Calculated properties

| Compound | Space group | Case | Theory | Remark | Result | measured |
|---|---|---|---|---|---|---|
| Ag2CoVF7 | Imma | - | PBE+U | - | ΔHf -2.27 eV atom⁻¹ | - |
| HfMoN2 | P-6m2 | -4.5% biaxial strain in the (0001) plane | GGA-PBE | without LO-TO splitting | maximum zone-center phonon frequency (no LO-TO splitting) 726 1/cm | - |
| Li2O | Fm-3m | - | GW (G₀W₀@PBE) | - | computed electronic band gap 7.26 eV | band gap = 8.0 eV |
| Ta3VO10 | Pm, no. 6 | +1.6% (001) biaxial strain, out-of-plane dimension fixed | GGA-PBEsol | doubtful | electron effective mass m* 2.92 mₑ | - |
| SnSi3O8 | C2/m | -3% uniaxial strain along [010] | PET-MAD-S 1.6 (machine-learned potential) | - | average volume per atom 8.7 Å3/atom | - |
| Fe2Pt2Ni | I4mm, no. 107 | - | PET-OMat-S (machine-learned potential) | without LO-TO splitting | maximum zone-center phonon frequency (no LO-TO splitting) 263 1/cm | - |
| MgZn4S3Se2 | R3m | +2.4% uniaxial strain along [1-100] | GGA-PBE | - | harmonic mean of the directional hole effective masses 0.385 mₑ; strain energy 2.821 meV per atom; uniaxial stress (tension positive) 1.797 GPa | - |
| LaLuSi2O7 | C2, no. 5 | - | GGA-PBEsol | - | computed electronic band gap 4.64 eV | - |
| indium phosphate | Pnma, no. 62 | uniaxial strain ε = -1.2% along [010] | r2SCAN meta-GGA | - | average volume per atom 12.4 Å3/atom | unstrained InPO4 (Cmcm): volume = 11.75 Å³/atom (diffraction) |
| BAs | - | sheet | r2SCAN meta-GGA | - | mean distance to the closest neighbouring atom 1.945 Å; vertical distance between the top and bottom atoms 0.000 Å; unit-cell edge length a 3.369 Å; mean As-site bond distance (CN = 3) 1.945 Å | - |
| Ga6Al2NAs7 | P3m1, no. 156 | - | GGA-PBEsol | - | ΔHf -0.27 eV atom⁻¹ | - |
| Sr3SiSe | P3m1, no. 156 | P = 2 GPa | GGA-PBE | - | unit-cell edge length a 4.893 Å; cell length c 7.817 Å; density 3.790 g/cm^3; mean distance to the closest neighbouring atom 3.099 Å; smallest first-neighbour distance of strontium 2.893 Å; longest Sr bond length in the first coordination shell 3.748 Å | - |
| MgZn4O5 | I-4m2, no. 119 | - | r2SCAN meta-GGA | - | ΔHf -1.90 eV atom⁻¹ | - |
| TaNbCN | Cm, no. 8 | uniaxial strain ε = +1.2% along [100] | PET-MAD-S 1.6 (machine-learned potential) | - | average volume per atom 11.2 Å3/atom | - |
| FeNi2Te4 | Fd-3m, no. 227 | - | MACE-MPA-0 (machine-learned potential) | - | average volume per atom 21.5 Å3/atom | - |
| Sc3GaAs4 | P3m1, no. 156 | - | GGA-PBEsol | without LO-TO splitting | maximum zone-center phonon frequency (no LO-TO splitting) 273 1/cm | - |